PBEsol gives clinocervantite (antimony(III,V) oxide) (under uniaxial strain of +1.5% in the [100] direction) a cell length a of 12.25 Å, a cell length b of 4.853 Å, a unit-cell parameter c of 5.395 Å, a ρ of 6.587 g cm⁻³, a ⟨d$_{NN}$⟩ of 2.010 Å and a shortest bond length from Sb to its first coordination sphere of 1.982 Å. Measurements on SbO2 (C2/c) find a = 12.057, b = 4.835, c = 5.384 Å (single crystal, single-crystal X-ray diffraction, on the paper's own axes). Measurements on unstrained SbO2 (orthorhombic, Pna21) find a density of 6.64 g/cm³ (298 K).

PET-OMat-S (machine-learned potential) predicts that Ge$_{2}$Sb$_{2}$S$_{2}$Te$_{3}$ (Cm, No. 8) has a volume per atom of 30.4 Å3/atom.

MACE-MPA-0 (machine-learned potential) gives Sc$_{4}$GaAlAs$_{6}$ (P3m1, No. 156) a volume per atom of 27.3 Å3/atom.

HSE06@PBE predicts that La$_{3}$YO$_{6}$ (P3m1, No. 156) (under uniaxial strain of -3% in the [1$\bar{1}$00] direction) has a theoretical energy gap of 5.77 eV.

PET-OMat-S (machine-learned potential) predicts that CsCl-type TiRu (remark: without LO-TO splitting) has a maximum zone-center phonon frequency (no LO-TO splitting) of 214 cm^-1.

PBE gives a freestanding sheet of Bi$_{2}$S$_{3}$ (bismuth trisulfide) (in-plane ε$_{xx}$ = ε$_{yy}$ = +3.6%) an E$_{vac}$ − E$_{CBM}$ of 5.75 eV.

HSE06 predicts that Sr2RuSnO6 (P4/mcc) has a maximum spin magnetic moment on a single atom of 1.498 μB.

r²SCAN+rVV10 predicts that HfTiS$_{4}$ (P$\bar{3}$m1, No. 164) (under uniaxial strain of +2.4% in the [0001] direction) (remark: without LO-TO splitting) has a maximum zone-center phonon frequency (no LO-TO splitting) of 367 cm^-1.

SCAN predicts that HfSnS$_{4}$ (Imma, No. 74) has a theoretical direct band gap of 0.617 eV.

PBE+D3(BJ) predicts that InAl$_{2}$Sb$_{3}$ (P1, No. 1) has a theoretical direct band gap of 0.833 eV.

PBEsol predicts that TaNbN$_{2}$ (P$\bar{3}$m1, No. 164) ([1$\bar{1}$00]–[0001] shear strain: +1.5%) has a ⟨d$_{NN}$⟩ of 2.178 Å, a shortest bond length from Ta to its first coordination sphere of 2.179 Å and a first-shell Ta bond distance (max.) of 2.207 Å.

PBEsol gives Ga$_{2}$AsSb (P3m1, No. 156) an elastic modulus C$_{44}$ of 27.85 GPa, an isotropic Poisson ratio (VRH) of 0.258, a hardness (Vickers, empirical estimate) of 5.056 GPa, a polycrystalline longitudinal elastic wave velocity v$_{l}$ of 4.343 km s⁻¹, a polycrystalline shear wave velocity of 2.479 km s⁻¹ and an elastic-constant Debye temperature T$_{D}$ of 278.3 K.

HSE06+D3(BJ)-ATM gives Sc$_{4}$GaN$_{5}$ (I4/mmm, No. 139) (at the lattice parameters of Sc$_{4}$InN$_{5}$) a theoretical direct band gap of 1.305 eV.

r2SCAN gives MnCo$_{2}$Zn$_{7}$O$_{10}$ (P3m1, No. 156) a maximum spin magnetic moment on a single atom of 4.420 μB.

HSE06@PBE predicts that ferroelectric orthorhombic hafnium dioxide (+1% strain along the [100] axis, no transverse cell relaxation) has a theoretical direct band gap of 6.512 eV. In experiments on unstrained HfO2 (monoclinic, P21/c), the smallest direct gap is 5.61 eV (powder, 300 K, diffuse reflectance).

PBEsol gives MgZn$_{5}$Se$_{3}$Te$_{3}$ (P3m1, No. 156) a bulk modulus of 53 GPa.

PBEsol predicts that TiN (titanium mononitride) (under uniaxial strain of +0.5% in the [110] direction) has a volume per atom of 9.3 Å3/atom. In the lab, unstrained TiN (Fm-3m) shows a volume of 9.49 Å³/atom (diffraction).

HSE06 predicts that HgS (mercuric sulfide) (P6$_{3}$mc, No. 186) has a theoretical energy gap of 0.45 eV. As measured, HgS (α (cinnabar, hexagonal), P3121) has a band gap of 2.0 eV.

PBEsol gives NbSi$_{3}$C$_{4}$ (P$\bar{4}$m2, No. 115) a formation energy of 0.01 eV per atom.

PET-MAD-S 1.6 (machine-learned potential) gives Cs$_{2}$Pb$_{2}$Cl$_{3}$Br$_{3}$ (P4mm, No. 99) a volume per atom of 39.3 Å3/atom.

PBE predicts that GeSi$_{7}$C$_{8}$ (R3m, No. 160) ((0001) biaxial strain, ε = +1.6%) has a theoretical energy gap of 1.48 eV.

PBEsol gives HfZr$_{3}$C$_{3}$N (R3m, No. 160) a formation energy of -1.24 eV per atom.

PBE gives caesium silver antimony chloride double perovskite (Fm$\bar{3}$m, No. 225) ((001) biaxial strain, ε = -1.5%) a strain-induced change in total energy of 2.333 meV atom⁻¹ and a mean in-plane stress σ$_{∥}$ (positive = tensile) of -0.814 GPa.

PBEsol predicts that KRuO$_{4}$ (potassium tetraoxoruthenate(VII)) (I4$_{1}$/a, No. 88) has a cell length a of 5.628 Å, a unit-cell parameter c of 12.58 Å, a ρ of 3.404 g cm⁻³, a ⟨d$_{NN}$⟩ of 1.900 Å, a shortest bond length from Ru to its first coordination sphere of 1.729 Å and a first-shell Ru bond distance (max.) of 1.729 Å. Measurements on it find a = 5.61, c = 12.99 Å (scheelite) and a density of 3.32 g/cm³.